DFT results

## tetragonal Mn3 Nb1 Ta1 Ti1 (I4/mmm)
DFT-PBEsol results
calculated energy band gap: 0.00 eV

## tetragonal Hf3 Zn2 (P4/mmm)
HISS results
calculated energy band gap: 0.00 eV

## RuRh4Al5 (P4/mmm), (110) surface, 8.4 Å film
DFT-PBEsol results
calculated energy band gap: 0.00 eV

## tetragonal Gd1 Pt1 Si1 (110) surface (I4$_{1}$md), t$_{film}$ = 11.6 Å
DFT-PBEsol results
calculated energy band gap: 0.00 eV

## monoclinic F2 H3 K5 (C2/m)
hybrid DFT (HSE06) results
calculated energy band gap: 5.00 eV

## triclinic Al2 Cu4 In2 S6 Se1 Te1 (P1)
PBE0 results
calculated energy band gap: 2.54 eV

## monoclinic Al5 Ga1 In2 P6 Sb2 (Cm)
DFT-PBEsol results
calculated energy band gap: 0.00 eV

## trigonal O2 Sr1 Zn1 (10$\bar{1}$0) surface (P3$_{1}$21), t$_{film}$ = 16.3 Å
HISS results
calculated energy band gap: 4.14 eV
experiment: O2 Sr1 Zn1 (Pnma): band gap 3.95 eV (nanostructure, optical absorption edge)

## orthorhombic Rh3 W1 (001) surface (Pmmn), t$_{film}$ = 4.7 Å
hybrid DFT (HSE06) results
calculated energy band gap: 0.00 eV

## monoclinic Al2 C2 Ta1 Zr3 (Cm)
hybrid DFT (HSE06) results
calculated energy band gap: 0.00 eV

## Sc3BiS6 (P21/m), (010) surface, 7.5 Å film
hybrid DFT (HSE06) results
calculated energy band gap: 2.52 eV

## Cd2Zn3S3Se2 (Imm2)
HSEsol+SOC results
calculated energy band gap: 1.94 eV